Calculated properties

| crystal | space group | system | experiment | theory | remark | top zone-centre optical mode [cm-1] |
|---|---|---|---|---|---|---|
| zinc-blende GaBi | F-43m | - | - | DFT (PBE) | without LO-TO splitting | 169 |
| ordered Si0.5Ge0.25Sn0.25 | Pmm2 | under biaxial strain of +3% in the (001) plane, other dimensions fixed | - | DFT (PBE) | without LO-TO splitting | 386 |
| Zn2NCl | P3m1 | +1% biaxial strain parallel to (0001) | - | PET-MAD-S 1.6+D3(BJ) (machine-learned potential) | without LO-TO splitting | 641 |
| W2MoCrN4 | Cm | - | - | PET-OMat-S (machine-learned potential) | without LO-TO splitting | 640 |
| GaBNAs | P-6m2 | - | - | PET-OMAD-S+D3(BJ) (machine-learned potential) | without LO-TO splitting | 914 |
| Ti | P6/mmm | - | - | r2SCAN meta-GGA | without LO-TO splitting | 235 |
| InGaPSb | Pmm2 | - | - | DFT (PBEsol) | doubtful: the pseudopotential, basis or grid may have caused an error; without LO-TO splitting | 310 |
| MgCdZn3S5 | R3m | - | - | MACE-MPA-0+D3(BJ) (machine-learned potential) | without LO-TO splitting | 381 |
| ordered AlTe0.5Se0.5 | R3m | - | - | PBE+D3 | without LO-TO splitting | 445 |
| ordered Ga0.5Al0.5P | R3m | constrained to the GaAlAs2 lattice | - | DFT (PBEsol) | without LO-TO splitting | 392 |
| YAlPAs | R3m | constrained to the InAlPAs lattice | - | PET-OMAD-S (machine-learned potential) | without LO-TO splitting | 450 |
| ordered Ge0.75Si0.25 | P3m1 | - | - | DFT-LDA | without LO-TO splitting | 404 |
| InBN2 | P3m1 | - | - | PET-OMAD-S (machine-learned potential) | without LO-TO splitting | 1132 |
| ordered CsCl0.5Br0.5 | P4/mmm | - | - | DFT (PBEsol) | without LO-TO splitting | 122 |
| PbZnTe2 | P3m1 | - | - | rVV10 | without LO-TO splitting | 165 |
| rock-salt YAs | Fm-3m | -2.25% uniaxial deformation along [001] | - | CHGNet 0.3.0 (machine-learned potential) | without LO-TO splitting | 138 |
| IrSi | Pm-3m | constrained to the CoSi lattice | - | SevenNet-0 (machine-learned potential) | without LO-TO splitting | 334 |
| Hf4ZrC4N | R3m | - | - | MACE-MPA-0 (machine-learned potential) | without LO-TO splitting | 668 |
| NaMg4LaP4 | P2/m | - | - | DFT (PBEsol) | without LO-TO splitting | 344 |
| MgLaScO4 | I4mm | - | - | MACE-MPA-0 (machine-learned potential) | without LO-TO splitting | 753 |
| wurtzite InSb | P63mc | +1% biaxial strain parallel to (11-20) | unstrained InSb (zincblende, F-43m): highest zone-centre phonon 179.6 cm⁻¹ (300 K, polarized micro-Raman) | DFT-LDA | without LO-TO splitting | 180 |
| In2GaAs3 | Imm2 | - | - | DFT (PBEsol) | without LO-TO splitting | 247 |
| zinc-blende CuBr | - | +2% uniaxial deformation along [111] | unstrained CuBr (F-43m): highest zone-centre phonon 138 cm⁻¹ (single crystal, 80 K, Raman) | PET-OMAD-S (machine-learned potential) | without LO-TO splitting | 145 |
| HfZrGe2O8 | Pmmm | - | - | MACE-MPA-0 (machine-learned potential) | without LO-TO splitting | 843 |